crystal & symmetry & system & functional & remark & result & experiment \\
\hline
InB3P4 & P-4m2 & Se substituting for P (next to 4 B), 25% Se & r2SCAN & - & D(E) averaged from about 0.4 eV below to about 0.4 eV above E_F 0.300 states/eV per atom & - \\
Sr2Au2PAs & P-6m2 & (11-20) surface, 8.8 Å film & HSE06 & doubtful: it includes the strain energy of another functional's geometry & surface energy per unit area 0.74 J m-2 & - \\
LiBa2ReN4 (lithium barium rhenium nitride) & No. 11 & point defect Tc_Re, 1 out of 4 & r²SCAN+D3(BJ) & - & substitutional energy 0.87 eV & - \\
Co2HfSi2 & I4/mmm & Ge substituting for Co, 1 in 10 & BLYP & - & D(E) averaged from about 0.4 eV below to about 0.4 eV above E_F 0.562 states/eV per atom & - \\
vacancy-ordered double perovskite Rb2SnCl6 & - & substitutional potassium on the rubidium site, 1 of 8 replaced & PBEsol & - & substitutional energy 0.17 eV & - \\
Ba2TaS2Se2 & I4/mmm & (100) surface, 11.9 Å film & HSEsol & - & D(E) averaged from about 0.2 eV below to about 0.2 eV above E_F 0.303 states/eV per atom & - \\
antifluorite dimagnesium germanide & - & - & PBEsol & - & VRH shear modulus G 42.79 GPa; Hill Young's modulus E_H 101.3 GPa; second-order elastic constant C11 113.0 GPa; second-order elastic constant C12 23.71 GPa; second-order elastic constant C44 41.61 GPa; ν_H 0.184 & shear modulus 46.9 GPa (single crystal, isotropic average of measured single-crystal elastic constants), C11 117.9 GPa, C12 23 GPa (single crystal, 298 K, adiabatic), C44 47 GPa (single crystal, 298 K, adiabatic) \\
Mo3VS6Se2 & No. 187 & point defect Bi_Mo (site 2 of 2), 1 out of 9 & r²SCAN+rVV10 & doubtful: the moment doesn't fit the electron count, so bands are partly filled on this k-mesh & net magnetic moment of the simulation cell (spin only) 3.098 μB; largest local spin magnetic moment μ_spin 1.073 μB & - \\